DFT results

At the PET-OMAD-S (machine-learned potential) level, orthorhombic Al1 As3 Ga3 P1 (space group Amm2, orthorhombic) (+0.8% strain applied along the [010] axis) shows an average volume per atom of 22.2 A^3/atom.
At the PBE level, trigonal Cd1 Te2 Zn1 (space group P3m1, trigonal) (ε$_{biax}$ = +2% in the (0001) plane) shows an average volume per atom of 33.8 A^3/atom.
At the PET-MAD-S 1.6 (machine-learned potential) level, rutile GeO2 (space group P42/mnm) (at 6 GPa) shows an average volume per atom of 9.1 A^3/atom. In experiments on GeO2 (P42/mnm) at ambient pressure, the volume is 9.23 Å³/atom (diffraction).
At the revPBE+D3(BJ) level, trigonal Al4 S1 Se3 (space group P3m1, trigonal) (ε$_{biax}$ = +3% in the (0001) plane) shows an average volume per atom of 24.0 A^3/atom.
At the r2SCAN+rVV10 level, rhombohedral As1 S1 Sb1 Te2 (space group R3m, rhombohedral) shows an average volume per atom of 27.1 A^3/atom.
According to PBE+U, monoclinic Cr1 Ge3 O9 Sr1 (space group Cc, monoclinic) has an average volume per atom of 14.3 A^3/atom.
According to PBE, monoclinic C4 Ta2 Ti1 V1 (space group C2/m, monoclinic) (+2.4% strain applied along the [010] axis) has an average volume per atom of 10.5 A^3/atom.
According to PET-OMat-S (machine-learned potential), wurtzite mercury sulfide (space group P6$_3$mc, hexagonal) has an average volume per atom of 27.0 A^3/atom. In the lab, HgS (F-43m) shows a volume of 25.05 Å³/atom (diffraction).